Computed values

- PbZn$_{2}$SiN$_{4}$ (space group Pmn2$_{1}$): r²SCAN density 7.17 g/cm³, energy above competing phases 216 meV/atom, cohesive energy 3.97 eV/atom
- TiNiSb (space group F-43m): r²SCAN largest atomic moment 0.46 μB, magnetisation 0.00 T, size of the spin polarisation at Fermi level 0.00 %, lead of parallel spins over the best other order -10 meV per magnetic atom
- CaGeTe2 (space group R-3m): r²SCAN+rVV10 theoretical band gap 1.7 eV
- Cu6AlGe (space group Pmm2): r²SCAN net magnetic moment 0.0 μB/atom
- zinc-blende CdTe (space group F$\bar{4}$3m): r²SCAN+rVV10 lattice thermal conductivity along a at 300 K by the Boltzmann equation in r2SCAN 5.51 W/(m K), lattice thermal conductivity along b at 300 K by the Boltzmann equation in r2SCAN 5.51 W/(m K), lattice thermal conductivity along c at 300 K by the Boltzmann equation in r2SCAN 5.51 W/(m K), free path beyond which half of the heat is carried at 300 K by the Boltzmann equation in r2SCAN 155.0 nm, mean lattice thermal conductivity with one isotope of each element at 300 K by the Boltzmann equation in r2SCAN 5.65 W/(m K), share of the heat-carrying phonons' scattering that is by four-phonon collisions at 300 K by the Boltzmann equation in r2SCAN 36.0 %; vs experiment: thermal conductivity = 0.06 W/(cm K) (300 K), thermal conductivity = 7.5 W/(m K) (300 K)
- Cs$_{3}$Nd(PO$_{4}$)$_{2}$ (space group P2$_{1}$/m): HSEsol density 5.24 g/cm³, energy above competing phases -17 meV/atom
- Cu$_{2}$ZnSiTe$_{3}$S (space group Cm): HSE06 highest vibration at Γ, without the longitudinal shift, in HSE06 446 cm⁻¹, scattering efficiency of the strongest Raman line between 150 and 450 cm⁻¹ in HSE06 3798.8 10⁻⁹ per cm and steradian, scattering efficiency of all the Raman lines between 150 and 450 cm⁻¹, longitudinal ones aside, in HSE06 7943.6 10⁻⁹ per cm and steradian, share of the strongest Raman line between 150 and 450 cm⁻¹ in the spectrum's area, in HSE06 38 %, strongest Raman line between 150 and 450 cm⁻¹ in HSE06 227 cm⁻¹
- CaSmMgNbO6 (space group Pc), (010) surface: r²SCAN surface energy 1.4 J/m2
- PrTiN$_{2}$ (space group Pmmn): r²SCAN with the coupling to phonons Sommerfeld coefficient γ in r2SCAN, with any correction for spin-orbit coupling 6.82 mJ/(mol K²)
- Mg$_{4}$VO$_{5}$ (space group I4/m): r²SCAN+U bulk modulus 171 GPa
- Fe$_{3}$Al (space group Fm$\bar{3}$m), compare: structure: RPBE against the same structure relaxed again energy in RPBE above the lower structure in its try's report 23 meV per atom
- ordered Bi$_{2}$Te$_{2.5}$S$_{0.5}$ (space group R$\bar{3}$m): r²SCAN+rVV10 lowest optical vibration 14 cm⁻¹, highest vibration at Γ, with the longitudinal shift 222 cm⁻¹
- CaLa$_{2}$O$_{4}$ (space group Cmce): HSE06 net magnetic moment 0.0 μB/atom
- terbium orthotantalate (space group C2/c, #15): r²SCAN formation energy -3.6 eV/atom
- Co2N (space group Pnnm), (111) surface: r²SCAN surface energy 1.3 J/m2
- Sr-åkermanite (Sr2MgSi2O7) (space group P-421m), temperature: 300, mass of: Sr, mass: 137.3: Boltzmann equation in r²SCAN, with Sr's mass set to 137.3 mean lattice thermal conductivity at 300 K by the Boltzmann equation in r2SCAN, with one element's mass changed 2.50 W/(m K), lattice thermal conductivity in its best direction at 300 K by the Boltzmann equation in r2SCAN, with one element's mass changed 2.79 W/(m K), lattice thermal conductivity in its worst direction at 300 K by the Boltzmann equation in r2SCAN, with one element's mass changed 1.93 W/(m K), ratio of the best direction's lattice thermal conductivity to the worst's at 300 K by the Boltzmann equation in r2SCAN, with one element's mass changed 1.45, mean lattice thermal conductivity with one isotope of each element at 300 K by the Boltzmann equation in r2SCAN, with one element's mass changed 2.53 W/(m K), mean width of the phonons, as a share of their frequency, at 300 K by the Boltzmann equation in r2SCAN, with one element's mass changed 3.04 %